Within DFT-PBE, AlZnScO₄ (R3m, rhombohedral) (-1.5% biaxial strain parallel to (0001)) is found to have a reciprocal of the direction-averaged inverse hole effective mass of 1.868 m0.

Within hybrid DFT (HSE06), a nanosheet of ZrSSe (cell parameters taken from PtSSe) is found to have a calculated electronic band gap of 1.04 eV.

Within PET-OMAD-S (machine-learned potential), Ta₃W₂ (Fmmm, orthorhombic) (under uniaxial strain of -3% in the [100] direction) is found to have a volume per atom of 16.7 A^3/atom.

Within PET-MAD-S 1.6 (machine-learned potential), NbTa₅ (P2/m, monoclinic) (under uniaxial strain of -1.2% in the [001] direction) is found to have a volume per atom of 18.1 A^3/atom.

SnTiS₄ (P-3m1, trigonal) (+1.6% biaxial strain parallel to (0001)) was studied in PBE+D3(BJ) (remark: doubtful: the gap is so narrow that the bands may be inverted), where its reciprocal of the direction-averaged inverse hole effective mass equals 0.616 m0.

AlAgPt₂Li₄ (R-3m, rhombohedral) was studied in DFT (r2SCAN), where its density of states within about 0.2 eV of the Fermi energy equals 0.253 states/eV per atom.

Mg4Sb2Se (P4/mmm) was studied in DFT (LDA), where its ΔEf equals -0.36 eV per atom.

TiZrS₄ (P-4m2, tetragonal) (at p = 8 GPa) was studied in GFN1-xTB (tight binding), where its volume per atom equals 17.1 A^3/atom.

In experiments on unstrained SiC (24-layer polytype, R3m), the volume is 10.37 Å³/atom (diffraction). 4H-carborundum (-3% biaxial strain parallel to (0001)) was studied in PET-OMAD-S+D3(BJ) (machine-learned potential), where its volume per atom equals 9.6 A^3/atom.

Within MEAM (force field), Fe5Co3 (C2/m) (-1.2% biaxial strain in the (001) plane) is found to have a volume per atom of 11.4 A^3/atom.

Bi₂AgS₃Br (P2₁/m, monoclinic) (uniaxial ε_[100] = +2.4%, ε⊥ = 0) was studied in MS2, where its conduction-band effective mass equals 0.29 m0.

Cd₃SeTe₂ (P3m1, trigonal) was studied in hybrid DFT (HSE06), where its calculated electronic band gap equals 1.29 eV.